- Ti₂SnGeO₈ [Cmmm, No. 65]: LDA (remark: doubtful: it includes the strain energy of another functional's geometry) E_f -2.70 eV per atom
- SrPbF₆ [Fm3̄m, No. 225]: r2SCAN E_f -2.91 eV per atom
- Mg₂SiO₄ [I4̄2d, No. 122]: PBEsol E_f -2.83 eV per atom; vs experiment: Mg2SiO4 (forsterite, Pnma): formation enthalpy -2178 kJ/mol (298 K)
- Ba₂CaSnSe₄ [P2/m, No. 10]: PBEsol+D3(BJ) (remark: doubtful: it includes the strain energy of another functional's geometry) E_f -1.61 eV per atom
- KSrSCl [R3m, No. 160]: PET-OMat-S (machine-learned potential) E_f -2.03 eV per atom
- Zn₃Ga₂ [P3̄m1, No. 164]: PBEsol E_f 0.13 eV per atom
- Fe₂SiGe [P4/mmm, No. 123]: RPA@PBEsol (remark: doubtful: it includes the strain energy of another functional's geometry) E_f -0.08 eV per atom
- YScIn₂N₄ [C2/m, No. 12]: rev-vdW-DF2 E_f -0.94 eV per atom
- Sr₂CaAl₃ [P4/mmm, No. 123]: OFR2 (remark: doubtful: it includes the strain energy of another functional's geometry) E_f -0.16 eV per atom
- WMoRu₂ [I4/mmm, No. 139]: vdW-DF-cx E_f 0.06 eV per atom
- Ti₄GaSiN₂ [P6̄m2, No. 187]: PBEsol E_f -1.36 eV per atom
- V₁₀CuAg [C2/m, No. 12]: HSE06 E_f 0.11 eV per atom
- WGeSi [I4mm, No. 107]: HSE06 E_f -0.13 eV per atom
- Ta₃N₅ [Cmcm, No. 63]: HSE06 E_f -1.15 eV per atom; vs experiment: formation enthalpy -849.8 kJ/mol, or -1.101 eV/atom (powder, high-temperature oxide melt drop solution calorimetry)
- KLuS₂ [R3̄m, No. 166]: PBEsol E_f -1.88 eV per atom
- Rb3MoO3F3 [R3]: HSE06 E_f -2.49 eV per atom
- CdHg₂MgTe₄ [I4̄, No. 82]: MACE-MPA-0 (machine-learned potential) E_f -0.44 eV per atom
- NaHgPS₄ [I4̄, No. 82]: r2SCAN E_f -0.57 eV per atom
- NbW₃Se₇Te [P3m1, No. 156]: rVV10 E_f -0.47 eV per atom
- CsKF₂ [R3̄m, No. 166]: RPA@r2SCAN E_f -2.87 eV per atom
- In2Sc3P4N [Cm]: r2SCAN E_f -0.94 eV per atom
- Nb₂W₂CN₃ [P3m1, No. 156]: optB88-vdW (remark: doubtful: it includes the strain energy of another functional's geometry) E_f -0.84 eV per atom
- L12 Pt₃Pb [Pm3̄m, No. 221]: optB88-vdW E_f -0.08 eV per atom
- HgGaSSe [R3m, No. 160]: vdW-DF-cx (remark: doubtful: it includes the strain energy of another functional's geometry) E_f -0.27 eV per atom